DFT results

B1 chromium(III) nitride, (110) face, 7.2 Å film / GGA-PBEsol (remark: not the ground state; doubtful) / vacuum work function 4.66 eV
GaHg (space group P213), (001) surface, 8.6 Å film / GGA-PBE / vacuum work function 4.21 eV
NiPt, film, in (110) orientation,, about 12 Å thick ({100} on the underlying cubic axes), with Fe for the outermost Pt / GGA-PBEsol / vacuum work function 4.27 eV
MnNi2Si, (110) film, about 8 Å thick / GGA-PBE / vacuum work function 4.59 eV
ordered PdGe0.5Si0.5 (space group P4/mmm, No. 123), (110) face, 6.5 Å film / GGA-PBE / vacuum work function 4.62 eV
Ni3Te2 (space group P2_1/m, No. 11), (100) face, 12.2 Å film / r²SCAN / vacuum work function 4.43 eV
WMo2C3 (space group P-6m2, No. 187), (11-20) face, 4.3 Å film / r2SCAN+SOC / vacuum work function 4.35 eV
platinum digermanide (PtGe2) (space group Pnnm, No. 58), (001) face, 7.3 Å film / GGA-PBEsol / vacuum work function 4.67 eV
IrNiSi2 (space group Pmn21), (010) surface, 10.5 Å film / optB88-vdW / vacuum work function 5.18 eV
3R-niobium(IV) selenide, 2D sheet, 3 layers / PBE+D3(BJ) / vacuum work function 5.57 eV [experiment: NbSe2 (P63/mmc): work function 5.9 eV]
HfNbN2 (space group P-3m1, No. 164), (11-20) face, 6.0 Å film / GGA-PBE / vacuum work function 3.49 eV
TaS2, Nb substituting for Ta in a sheet, 25% Nb / rSCAN (remark: doubtful) / vacuum work function 5.33 eV